Task: estimate the DFT-LDA result for the (111) surface of L12 Pd3Sn (space group Pm-3m) (13.8 Å film) (remark: doubtful: it includes the strain energy of another functional's geometry).
Answer: surface energy 1.59 J/m2

Task: estimate the DFT (PBE) result for the ordered NiGe0.5Si0.5 (100) surface (space group Pmn21) (8.4 Å thick film).
Answer: electron work function 4.80 eV

Task: estimate the r2SCAN meta-GGA result for MnNi3Al2 (space group P4/mmm).
Answer: density of states within about 0.4 eV of the Fermi energy 0.481 states/eV per atom, spin polarization near EF -27.18 % and maximum spin magnetic moment on a single atom 3.822 μ_B

Task: estimate the r2SCAN meta-GGA result for a neutral Al vacancy (next to 1 N) in In2AlN2P (space group Cm) (36-atom cell).
Answer: maximum spin magnetic moment on a single atom 0.589 μ_B

Task: estimate the HSEsol result for the ordered HgSe0.5Te0.5 (110) surface (space group Pmc21) (3.9 Å thick film).
Answer: calculated VBM–CBM gap 1.56 eV

Experiment gives TiO2 (rutile, P42/mnm) a mean surface energy of 2.2 J/m² (surface enthalpy).
Task: estimate the MACE-MPA-0 (machine-learned potential) result for the (110) face of titanium(IV) oxide(B) (space group C2/m) (10.6 Å thick film).
Answer: surface energy 0.56 J/m2

Task: estimate the DFT (PBE) result for Sr at the K position in KLiTe (space group P4/nmm) (1-in-8 replacement).
Answer: calculated largest energy gap near the Fermi level 2.382 eV and calculated gap between the highest occupied and lowest unoccupied levels 0.000 eV

Q: What does r2SCAN meta-GGA give for the (010) surface of NiSb2 (space group Pnnm) (6.3 Å film)?
A: The average distance from each atom to its closest neighbor is 2.496 angstrom, the geometric slab thickness excluding atomic radii is 4.706 angstrom and the minimum nearest-neighbour distance is 2.491 angstrom.

Task: estimate the DFT (PBE) result for neutral Mn on the Ga site (site 1 of 2) in defect chalcopyrite manganese gallium sulfide (35-site supercell).
Answer: average outward breathing displacement of the defect's nearest neighbours 0.026 angstrom and largest host-atom relaxation distance 0.036 angstrom

Task: estimate the DFT (PBEsol) result for a neutral Na vacancy in NaTiO2 (space group R3m) (28-atom cell).
Answer: density of states within about 0.4 eV of the Fermi energy 0.449 states/eV per atom

Task: estimate the DFT (PBEsol) result for the (11-20) surface of Si9C (space group R3m) (5.5 Å film).
Answer: electron work function 5.01 eV

Task: estimate the PW91 result for the ordered PbS0.5Se0.5 (110) surface (space group P4/mmm) (12.0 Å thick film).
Answer: ionization potential (IP) 4.39 eV

When Sr2BN2Br (R-3m) is measured, a = 4.117 Å (powder X-ray diffraction).
Q: What does DFT (PBEsol) give for Sr2BN2Br (space group R-3m)?
A: The unit-cell edge length a is 4.085 angstrom and the cell length c is 26.44 angstrom.

Task: estimate the r2SCAN meta-GGA result for a neutral missing Se atom (site 2 of 2) in Pb4SSe2Te (space group Pmm2) (32-atom supercell, referenced to the pure elements) (remark: doubtful: it includes the strain energy of another functional's geometry).
Answer: ΔEf 2.36 eV

Task: estimate the DFT (PBEsol) result for Ti3Nb3Bi2 (space group R32).
Answer: K0 143 GPa

Task: estimate the r2SCAN meta-GGA result for lithium iron arsenide (space group P4/nmm).
Answer: net magnetization 0.72 μ_B/atom

Task: estimate the HSE06@PBE result for Ag2SiTeO6 (space group R3).
Answer: calculated gap between the highest occupied and lowest unoccupied levels 2.231 eV

Experimentally, SnO2 (P42/mnm) has a band gap of 3.7 eV (n-type).
Q: What does DFT (PBEsol) give for tin(IV) oxide (space group P3221)?
A: The calculated direct band gap is 1.735 eV.

Q: What does r²SCAN+D3(BJ) give for As substituting for Se in Al2TeSe (space group P63mc) (1 in 8) (remark: doubtful: the moment doesn't fit the electron count, so bands are partly filled on this k-mesh)?
A: The total spin magnetic moment of the cell is 0.558 μ_B and the maximum spin magnetic moment on a single atom is 0.078 μ_B.

Q: What does PET-MAD-S 1.6 (machine-learned potential) give for the ordered GeS0.2Te0.8 (010) surface (space group Cm) (8.3 Å thick film)?
A: The surface energy is 0.26 J/m2.

Q: What does vdW-DF2 give for a neutral C-on-Si antisite (site 5 of 7) in SnSi7C8 (space group Pm) (32-atom cell, from the pure elements) (remark: doubtful: it includes the strain energy of another functional's geometry)?
A: The ΔEf is 3.12 eV.

Q: What does r2SCAN meta-GGA give for a neutral H interstitial in ZnCd3Se4 (space group P-43m) (32-atom cell, from the pure elements)?
A: The ΔEf is 2.13 eV.

Task: estimate the PBE+D3(BJ) result for a free-standing 2D crystal of hexagonal gallium monotelluride (1-layer-thick film).
Answer: E_form -0.24 eV atom⁻¹

Q: What does r2SCAN meta-GGA give for a free-standing 2D crystal of SnPt3S2Se6 (remark: doubtful)?
A: The E_vac − E_CBM is 4.82 eV.